Simulation summary

compound  space group  system  theory  remark  result  experimental value
tetragonal CoNiCdGe (1 1 0)  P4mm, No. 99  4.0 Å thick layer  DFT (LDA)  -  work function 4.64 eV  -
orthorhombic PbGeO4 (0 1 0)  Cmmm, No. 65  10.3 Å thick layer  revPBE+D3(BJ)  doubtful: it includes the strain energy of another functional's geometry  surface formation energy 1.06 J/m²  -
monoclinic InAlS3  Cm, No. 8  atomically thin sheet, 2-layer-thick film  PBE+D3(BJ)  doubtful  CBM depth below vacuum 5.35 eV  -
Bi2BrI3Cl2  -  atomically thin sheet  PBE+D3(BJ)  doubtful  CBM depth below vacuum 4.02 eV  -
monoclinic SnGeSb4Te8  C2/m, No. 12  atomically thin sheet, 2-layer-thick film  DFT (LDA)  -  ionization potential 4.89 eV  -
rammelsbergite (NiAs2)  -  -  DFT (r2SCAN)  -  DOS near EF (about ±0.4 eV) 0.337 states/eV per atom  -
trigonal SbTe (10-10)  P-3m1, No. 164  12.4 Å thick layer  PW91  -  work function 4.01 eV  -
hexagonal IrAl3 (11-20)  P63/mmc, No. 194  4.3 Å thick layer  DFT-PBEsol  -  work function 4.63 eV  -
Ni2GeSi  Pmc21  -  DFT (LDA)  -  DOS near EF (about ±0.2 eV) 0.307 states/eV per atom  -
monoclinic Al2TaNbO8  Cm, No. 8  -  DFT-PBEsol  doubtful: it includes the strain energy of another functional's geometry  heat of formation -2.93 eV/atom  -
monoclinic PbCd4S5 (0 1 0)  C2/m, No. 12  7.8 Å thick layer  WC  -  CBM depth below vacuum 4.10 eV  -
orthorhombic ordered Zr0.5Ti0.5N  Cmmm, No. 65  neutral missing zirconium atom (VZr) (site 1 of 2), 32-atom simulation cell  DFT (LDA)  -  DOS near EF (about ±0.4 eV) 0.376 states/eV per atom  -
orthorhombic ZrTiN (0 1 0)  Cmmm, No. 65  3.8 Å thick layer  DFT (LDA)  -  calculated bandgap energy 0.00 eV  -
InGaAlAs3  Imm2  (010) surface, 8.2 Å film  DFT (r2SCAN)  -  CBM depth below vacuum 3.94 eV  -
rhombohedral InGaS3  R32, No. 155  -  PET-MAD-S 1.6 (machine-learned potential)  -  heat of formation -0.69 eV/atom  -
TaAl12  -  slab model of the (001) surface, ≈8-Å-thick layer  PW91  doubtful  DOS near EF (about ±0.2 eV) 0.403 states/eV per atom  -
InGa2P2As  Cm  (010) surface, 4.0 Å film  HSE06@PBE  -  calculated direct band gap 2.624 eV  -
monoclinic HfTaSe2Te2  Pm, No. 6  -  rev-vdW-DF2  doubtful: it includes the strain energy of another functional's geometry  heat of formation -0.78 eV/atom  -
hexagonal LuHf2Zr (11-20)  P-6m2, No. 187  8.1 Å thick layer  DFT-PBE  doubtful: it includes the strain energy of another functional's geometry  surface formation energy 1.56 J/m²  -
orthorhombic TaWO4  Cmmm, No. 65  -  revPBE  doubtful: the cell's symmetry or starting geometry may have kept it from a lower structure  DOS near EF (about ±0.4 eV) 0.422 states/eV per atom  -
orthorhombic SnSi2  Imm2, No. 44  -  HSE06@PBE  -  calculated bandgap energy 0.79 eV  -
tetragonal Zr2HfGeO8  I-4, No. 82  -  MACE-MPA-0 (machine-learned potential)  -  ZrGeO4–ZrHfO4 mixing energy (I41/a endmembers as reference) -8.017 meV per atom  -
ZrB2  Cmmm  -  DFT-PBEsol  -  DOS near EF (about ±0.4 eV) 0.095 states/eV per atom; polarization-averaged intraband plasma energy 4.395 eV; directionally averaged resistivity–mean free path product 23.42 10⁻¹⁶ Ω m²  -
CdZnTe2  P-4m2  neutral Zn vacancy, 32-atom cell, from the pure elements  DFT (LDA)  doubtful: it includes the strain energy of another functional's geometry  formation energy 2.11 eV  -
Ba2HfZrS6  P21/c  -  PET-OMAD-S (machine-learned potential)  -  BaZrS3–BaHfS3 mixing energy (Pnma endmembers as reference) -0.903 meV per atom  -
In4GaAs5  Imm2  -  PBEsol+D3(BJ)  -  atomic volume 26.8 A^3/atom  -
monoclinic InSe  C2/m, No. 12  atomically thin sheet, 3-layer-thick film  HSE06@PBE  -  calculated bandgap energy 1.98 eV  InSe (gamma, layered, R3m): optical gap 1.9 eV (few layers, 2 layers, photoluminescence)
orthorhombic ordered WS1.5Te0.5  Pmc21, No. 26  atomically thin sheet, 2-layer-thick film  PBE+D3(BJ)  -  directionally averaged hole effective mass (harmonic mean) 1.669 m_e  -
Co  Fm-3m  -  revPBE  -  DOS near EF (about ±0.4 eV) 1.131 states/eV per atom; spin polarization P close to the Fermi level -63.33 %; maximum local spin moment 1.635 μB  Co (cubic close-packed (fcc), nanocrystalline, Fm-3m): ordered moment 1.8 μB (film, 21.6 nm, for Co, 300 K, SQUID magnetometry)
monoclinic TiTaSi4  C2, No. 5  aluminum incorporated on the silicon sublattice (AlSi) (site 4 of 4), on 1 of 20 sublattice sites  DFT-PBE  -  DOS near EF (about ±0.4 eV) 0.385 states/eV per atom  -
cubic TiVCo6N2  Fm-3m, No. 225  -  DFT-PBEsol  -  magnetic moment per atom 0.71 Bohr magnetons per atom  -
orthorhombic SnGe2N4  Imma, No. 74  carbon incorporated on the nitrogen sublattice (CN) (next to 3 Ge and 1 Sn), on 1 of 16 sublattice sites  DFT-PBEsol  -  net magnetic moment of the simulation cell (spin only) 1 μB; maximum local spin moment 0.298 μB  -